Simulation summary

NbPd₂ in C2/m was studied in DFT-r2SCAN, where its lattice constant a equals 4.850 Å, its lattice constant b equals 8.406 Å, its lattice constant c equals 2.820 Å, its density equals 10.87 g/cm³, its mean distance to the nearest neighbour equals 2.797 Å and its mean distance from Nb to its 12 nearest neighbours equals 2.803 Å.

Within DFT-r2SCAN, Ba₂Zn₄Bi₃P in C222 is found to have a lattice constant a of 7.162 Å, a lattice constant b of 10.51 Å, a lattice constant c of 7.002 Å, a density of 7.527 g/cm³, a mean distance to the nearest neighbour of 2.849 Å and a shortest distance from P to its first shell of neighbours of 2.585 Å.

TiCo2Ge in Fm-3m was studied in DFT-r2SCAN, where its lattice constant a equals 5.804 Å, its density equals 8.099 g/cm³, its mean distance to the nearest neighbour equals 2.513 Å, its shortest distance from Ge to its first shell of neighbours equals 2.513 Å and its longest distance from Ge to its first shell of neighbours equals 2.513 Å. Measurements on it find a = 5.807 Å.

ordered Cs₀.₆Li₀.₄I in Imm2 was studied in DFT-r2SCAN, where its lattice constant a equals 4.707 Å, its lattice constant b equals 27.37 Å, its lattice constant c equals 6.635 Å, its density equals 4.069 g/cm³ and its mean distance to the nearest neighbour equals 3.237 Å.

Within DFT-r2SCAN, PbB₂SnO₆ in R-3 (+1% uniaxial strain along [0001]) is found to have a lattice constant a of 4.967 Å, a lattice constant c of 17.10 Å, a density of 6.046 g/cm³, a mean distance to the nearest neighbour of 1.564 Å, a shortest distance from B to its first shell of neighbours of 1.376 Å and a longest distance from B to its first shell of neighbours of 1.376 Å.

Ga2TeSe in R3m (+1.5% biaxial strain in the (0001) plane) was studied in HSE06+D3, where its lattice constant a equals 3.985 Å, its lattice constant c equals 24.95 Å, its density equals 5.025 g/cm³, its mean distance to the nearest neighbour equals 2.517 Å, its shortest distance from Se to its first shell of neighbours equals 2.532 Å and its longest distance from Se to its first shell of neighbours equals 2.532 Å.

Within DFT-r2SCAN, ordered Sn₀.₁₂₅Si₀.₈₇₅ in I-42m (at 1 GPa) is found to have a lattice constant a of 5.556 Å, a lattice constant c of 11.09 Å, a density of 3.058 g/cm³, a mean distance to the nearest neighbour of 2.373 Å, a shortest distance from Sn to its first shell of neighbours of 2.551 Å and a longest distance from Sn to its first shell of neighbours of 2.551 Å.

Within DFT-HSE06, ZnCd₂Se₃ in P3m1 (-1% uniaxial strain along [0001]) is found to have a lattice constant a of 4.245 Å, a lattice constant c of 20.67 Å, a density of 5.425 g/cm³, a mean distance to the nearest neighbour of 2.558 Å, a shortest distance from Cd to its first shell of neighbours of 2.626 Å and a longest distance from Cd to its first shell of neighbours of 2.646 Å.

Within DFT-r2SCAN, Pb3Sn2SeTe4 in I4mm is found to have a lattice constant a of 4.531 Å, a lattice constant c of 32.22 Å, a density of 7.274 g/cm³, a mean distance to the nearest neighbour of 3.061 Å, a shortest distance from Pb to its first shell of neighbours of 3.128 Å and a longest distance from Pb to its first shell of neighbours of 3.442 Å.

Within DFT-r2SCAN, Rh3AuAl4 in P4/mmm is found to have a lattice constant a of 2.973 Å, a lattice constant c of 12.60 Å, a density of 9.150 g/cm³ and a mean distance to the nearest neighbour of 2.601 Å.

AgCuIn₂Te₄ in I-4 (at 4 GPa) was studied in DFT-HSE06, where its lattice constant a equals 6.210 Å, its lattice constant c equals 12.43 Å, its density equals 6.315 g/cm³, its mean distance to the nearest neighbour equals 2.617 Å, its shortest distance from Te to its first shell of neighbours equals 2.542 Å and its longest distance from Te to its first shell of neighbours equals 2.762 Å.

K2PdTe2 in Immm was studied in DFT-r2SCAN, where its lattice constant a equals 4.018 Å, its lattice constant b equals 7.934 Å, its lattice constant c equals 10.29 Å, its density equals 4.454 g/cm³, its mean distance to the nearest neighbour equals 3.014 Å and its mean distance from Te to its 2 nearest neighbours equals 2.666 Å.

spinel ZnGa2O4 in Fd-3m was studied in DFT-HSE06, where its lattice constant a equals 8.336 Å, its density equals 6.165 g/cm³, its mean distance to the nearest neighbour equals 1.980 Å, its shortest distance from Ga to its first shell of neighbours equals 1.990 Å and its longest distance from Ga to its first shell of neighbours equals 1.990 Å. In experiments on it, a = 8.331 Å (spinel, single crystal) and the density is 6.15 g/cm³.

Within DFT-HSE06, La₃AuS₆ in P-1 is found to have a lattice constant a of 4.564 Å, a lattice constant b of 6.849 Å, a lattice constant c of 8.544 Å, a density of 5.158 g/cm³, a mean distance to the nearest neighbour of 2.599 Å and a shortest distance from S to its first shell of neighbours of 2.354 Å.

Within DFT-r2SCAN, Ba₂HFI₂ in P-4m2 (+0.8% uniaxial strain along [110]) is found to have a lattice constant a of 4.730 Å, a lattice constant c of 7.851 Å, a density of 5.186 g/cm³, a mean distance to the nearest neighbour of 2.997 Å, a shortest distance from F to its first shell of neighbours of 2.709 Å and a longest distance from F to its first shell of neighbours of 2.709 Å.

Within DFT-HSE06, In₃AlPAs₃ in R3m is found to have a lattice constant a of 4.205 Å, a lattice constant c of 41.26 Å, a density of 4.945 g/cm³, a mean distance to the nearest neighbour of 2.541 Å, a shortest distance from In to its first shell of neighbours of 2.552 Å and a longest distance from In to its first shell of neighbours of 2.650 Å.

Within DFT-r2SCAN, ZrTiPd in P4/nmm (+1.6% biaxial strain in the (001) plane) is found to have a lattice constant a of 3.246 Å, a lattice constant c of 10.33 Å, a density of 7.493 g/cm³, a mean distance to the nearest neighbour of 2.798 Å, a shortest distance from Zr to its first shell of neighbours of 2.911 Å and a longest distance from Zr to its first shell of neighbours of 3.291 Å.

Within DFT-HSE06, Al₇As₂Sb₅ in R3m (-1% uniaxial strain along [11-20]) is found to have a lattice constant a of 4.267 Å, a lattice constant c of 73.31 Å, a density of 4.111 g/cm³, a mean distance to the nearest neighbour of 2.573 Å, a shortest distance from As to its first shell of neighbours of 2.469 Å and a longest distance from As to its first shell of neighbours of 2.568 Å.

Within DFT-r2SCAN, Al₃AsSb₂ in Imm2 (at 6 GPa) is found to have a lattice constant a of 4.140 Å, a lattice constant b of 12.42 Å, a lattice constant c of 5.842 Å, a density of 4.416 g/cm³, a mean distance to the nearest neighbour of 2.471 Å and a shortest distance from As to its first shell of neighbours of 2.404 Å.

Within DFT-PBEsol, α-Li₃Sb is found to have a lattice constant a of 4.643 Å, a lattice constant c of 8.258 Å, a density of 3.071 g/cm³, a mean distance to the nearest neighbour of 2.681 Å and a mean distance from Sb to its 11 nearest neighbours of 2.873 Å. Experiment gives it a = 4.71 Å (Na3As type, high-temperature phase) and a density of 2.98 g/cm³ (α, X-ray density).

Within HSE06+D3, C₃IN in P2₁/m (at 1.5 GPa) is found to have a lattice constant a of 5.262 Å, a lattice constant b of 6.280 Å, a lattice constant c of 5.998 Å, a density of 2.988 g/cm³, a mean distance to the nearest neighbour of 1.342 Å and a shortest distance from C to its first shell of neighbours of 1.159 Å.

ZrNi₅ in Cmmm (-0.8% uniaxial strain along [010]) was studied in DFT-r2SCAN, where its lattice constant a equals 3.678 Å, its lattice constant b equals 10.63 Å, its lattice constant c equals 3.689 Å, its density equals 8.862 g/cm³, its mean distance to the nearest neighbour equals 2.490 Å and its shortest distance from Zr to its first shell of neighbours equals 2.598 Å.

CoPt3 in I4/mmm was studied in DFT-r2SCAN, where its lattice constant a equals 3.863 Å, its lattice constant c equals 7.752 Å, its density equals 18.50 g/cm³ and its mean distance to the nearest neighbour equals 2.731 Å.

Within DFT-r2SCAN, In4NPAs2 in R3m (-1% uniaxial strain along [1-100]) is found to have a lattice constant a of 4.064 Å, a lattice constant c of 40.45 Å, a density of 5.592 g/cm³, a mean distance to the nearest neighbour of 2.434 Å, a shortest distance from P to its first shell of neighbours of 2.517 Å and a longest distance from P to its first shell of neighbours of 2.562 Å.